{"compound": "gahnite (ZnAl2O4)", "system": "-1.5% strain applied along the [110] axis", "method": "HSE", "density [g/cm³]": 4.649, "mean distance to the nearest neighbour [Å]": 1.908, "shortest distance from Al to its first shell of neighbours [Å]": 1.900, "longest distance from Al to its first shell of neighbours [Å]": 1.919, "mean transverse strain [%]": 0.399, "lab value": "unstrained ZnAl2O4 (gahnite, Fd-3m): density = 4.55 g/cm³ (given as specific gravity)"}
{"compound": "PbZn4Te2Se3", "space_group": "Cm", "method": "rev-vdW-DF2", "remark": "doubtful: it includes the strain energy of another functional's geometry", "energy of formation [eV per atom]": -0.47}
{"compound": "Pb2STe", "space_group": "R-3m", "system": "at 2 GPa", "method": "TASK", "computed band gap [eV]": 1.43}
{"compound": "Rh2PdGa", "space_group": "I4/mmm", "method": "optB88-vdW", "density of states within about 0.2 eV of the Fermi level [states/eV per atom]": 1.287, "mean Fermi velocity [10⁵ m/s]": 2.296}
{"compound": "PbSnO3", "space_group": "R-3", "method": "vdW-DF-cx", "computed smallest direct gap [eV]": 3.360, "lab value": "PbSnO3 (Fd-3m): band gap = 2.8 eV (powder, UV-vis diffuse reflectance)"}
{"compound": "ThNBr", "space_group": "P4/nmm", "system": "-1% biaxial strain in the (001) plane", "method": "GGA-PBEsol", "remark": "doubtful: it relaxed to a cell whose proportions differ from the given one's by over 8%; without LO-TO splitting", "top optical phonon [cm⁻¹]": 567}
{"compound": "alpha-PbO", "system": "-1.5% strain applied along the [001] axis", "method": "r2SCAN+rVV10", "lattice constant a [Å]": 4.000, "density [g/cm³]": 9.430, "mean distance to the nearest neighbour [Å]": 2.323, "shortest distance from O to its first shell of neighbours [Å]": 2.323, "longest distance from O to its first shell of neighbours [Å]": 2.323, "mean transverse strain [%]": 0.209, "lab value": "unstrained PbO (litharge, P4/nmm): density = 9.2 g/cm³; unstrained PbO (tetragonal, P4/nmm): a = 3.976, c = 5.023 Å"}
{"compound": "ordered Ba0.5Sr0.5F2", "space_group": "P4/nmm", "system": "2/2 SL", "method": "GGA-PBEsol", "mean electron mass [electron masses]": 0.50}